{"compound": "C₁₆H₆F₄N₂O₂", "space_group": "No. 14", "system": "at 2 GPa", "experimental value": "C16H6F4N2O2 (P21/c): a = 12.708, b = 4.634, c = 11.596 Å (single crystal, 100 K, synchrotron single-crystal X-ray diffraction, on the paper's own axes)", "method": "r2SCAN+D3(BJ)", "cell length a [angstrom]": 12.65, "lattice constant c [angstrom]": 10.86, "ρ_calc [g cm⁻³]": 2.026, "average nearest-neighbor distance [angstrom]": 1.219, "distance from carbon to the closest atom in its first coordination shell [angstrom]": 1.079, "first-shell C bond distance (max.) [angstrom]": 1.481}
{"compound": "ReCoY₂CSi₂", "space_group": "No. 8", "method": "DFT-LDA", "theoretical energy band gap [eV]": 0.00}
{"compound": "MgRh2S4", "space_group": "Fd-3m", "method": "DFT-LDA", "remark": "doubtful: it includes the strain energy of another functional's geometry", "formation energy per atom [eV atom⁻¹]": -0.94}
{"compound": "GeSiC", "space_group": "No. 46", "system": "at 4.5 GPa", "method": "HSE06 hybrid DFT", "theoretical energy band gap [eV]": 0.00}
{"compound": "CdMn3Se2Te2", "space_group": "R3m", "system": "at 2 GPa", "method": "HSE06 hybrid DFT", "remark": "not the ground state", "V/N [Å3/atom]": 29.0}
{"compound": "C4H6N2Te2Ge", "space_group": "Pmmn", "method": "r2SCAN+D3(BJ)", "first-shell Ge bond distance (max.) [angstrom]": 1.919}
{"compound": "Sn₂ZrS₂Se₄", "space_group": "No. 8", "method": "optPBE-vdW", "formation energy per atom [eV atom⁻¹]": -0.72}
{"compound": "Ca7Bi3O2", "space_group": "I4/mmm", "system": "+2.4% biaxial strain in the (001) plane, other dimensions held", "method": "DFT (PBEsol)", "DOS within ~0.4 eV of EF [states/eV per atom]": 0.464, "strain energy [meV atom⁻¹]": 10.09, "mean in-plane normal stress in the tension-positive convention [GPa]": 2.567}
{"compound": "Sr2CuSb", "space_group": "Fm-3m", "system": "on the lattice of Sr2AuSb", "method": "DFT (PBEsol)", "Poisson's ratio (Hill)": 0.234, "polycrystalline longitudinal elastic wave velocity vl [km/s]": 3.590, "transverse acoustic velocity vT in polycrystalline form [km/s]": 2.117, "elastic Debye temperature θD [K]": 226.8}
{"compound": "Zn₃Cd₃S₂Se₄", "space_group": "No. 8", "method": "Stillinger-Weber (force field)", "polycrystalline shear modulus in the Voigt-Reuss-Hill approximation [GPa]": 34.47, "VRH-averaged elastic modulus E [GPa]": 87.93, "Poisson's ratio (Hill)": 0.275, "polycrystalline longitudinal elastic wave velocity vl [km/s]": 4.615, "transverse acoustic velocity vT in polycrystalline form [km/s]": 2.569, "elastic Debye temperature θD [K]": 294.5}
{"compound": "PbCd4S3Se2", "space_group": "I4mm", "method": "LAK", "remark": "doubtful: it includes the strain energy of another functional's geometry", "formation energy per atom [eV atom⁻¹]": -0.69}
{"compound": "CrVNb₂", "space_group": "No. 123", "method": "HSE06 hybrid DFT", "lowest zone-centre optic mode frequency (negative when imaginary) [cm-1]": 110.5}
{"compound": "InCuHf", "space_group": "No. 189", "system": "+0.5% biaxial strain in the (0001) plane", "method": "DFT (PBEsol)", "DOS within ~0.2 eV of EF [states/eV per atom]": 0.379, "strain energy [meV atom⁻¹]": 0.462, "mean in-plane normal stress in the tension-positive convention [GPa]": 0.718}
{"compound": "Zn2GeSiN4", "space_group": "I-42m", "method": "PET-OMat-S (machine-learned potential)", "remark": "without LO-TO splitting", "maximum zone-center phonon frequency (no LO-TO splitting) [cm-1]": 758}
{"compound": "Ni₃Pt₂Co₃Fe₈", "space_group": "No. 38", "method": "EAM (force field)", "V/N [Å3/atom]": 11.6}
{"compound": "AuNiSr₂", "space_group": "No. 194", "method": "r2SCAN meta-GGA", "bulk modulus B0 [GPa]": 28}
{"compound": "Fe3Ni7", "space_group": "C2/m", "system": "+1.5% biaxial strain in the (001) plane", "method": "DFT (PBEsol)", "V/N [Å3/atom]": 10.8}
{"compound": "Sr₃C", "space_group": "No. 67", "system": "on the lattice of Ba3C", "method": "r2SCAN+SOC", "DOS within ~0.2 eV of EF [states/eV per atom]": 1.060}
{"compound": "Si10H16O5", "space_group": "P1", "system": "at 2 GPa", "method": "HSE06+D3", "ρ_calc [g cm⁻³]": 1.652, "average nearest-neighbor distance [angstrom]": 1.474, "mean first-shell distance at the Si site [angstrom]": 1.589}
{"compound": "Au₅Os₂Si", "space_group": "No. 55", "method": "PET-OMat-S (machine-learned potential)", "V/N [Å3/atom]": 16.4}
{"compound": "SiO₂ (silica)", "space_group": "No. 141", "system": "+1% uniaxial strain along [100]", "method": "BKS (force field)", "strain energy [meV atom⁻¹]": 0.803, "σ (uniaxial, tension positive) [GPa]": 1.253}
{"compound": "Al₃InP₃As", "space_group": "No. 156", "method": "MACE-MPA-0 (machine-learned potential)", "V/N [Å3/atom]": 22.8}
{"compound": "Ag₂PdMg₄", "space_group": "No. 166", "method": "PET-OMat-S (machine-learned potential)", "lowest zone-centre optic mode frequency (negative when imaginary) [cm-1]": 66.54}
{"compound": "La₄PTe₂O", "space_group": "No. 10", "method": "DFT-LDA", "DOS within ~0.2 eV of EF [states/eV per atom]": 0.472}
{"compound": "Bi3SbSe2Te4", "space_group": "Pm", "system": "+2% biaxial strain in the (010) plane", "method": "r2SCAN50", "theoretical energy band gap [eV]": 2.37}
{"compound": "Sr₂GeO₂Te₂", "space_group": "No. 12", "system": "at 3 GPa", "method": "HSE06 hybrid DFT", "V/N [Å3/atom]": 21.9}
{"compound": "Nb₂Hf₂CN", "space_group": "No. 156", "method": "r2SCAN meta-GGA", "formation energy per atom [eV atom⁻¹]": -0.95}
{"compound": "Hg4Cd3Se2Te5", "space_group": "R3m", "method": "DFT (PBEsol)", "V/N [Å3/atom]": 32.7}
{"compound": "MnInMgCl₆", "space_group": "No. 149", "method": "DFT (PBEsol)", "V/N [Å3/atom]": 23.4}
{"compound": "V₂MgO₅", "space_group": "No. 63", "system": "+1.2% uniaxial strain along [001]", "method": "HSE06 hybrid DFT", "theoretical energy band gap [eV]": 3.45}
{"compound": "Rh₁₀WCr", "space_group": "No. 8", "method": "WC", "theoretical energy band gap [eV]": 0.00}
{"compound": "Cu₃CdTi₈", "space_group": "No. 12", "system": "+2.4% uniaxial strain along [001]", "method": "DFT (PBEsol)", "DOS within ~0.4 eV of EF [states/eV per atom]": 0.928, "strain energy [meV atom⁻¹]": 1.974, "σ (uniaxial, tension positive) [GPa]": 1.384}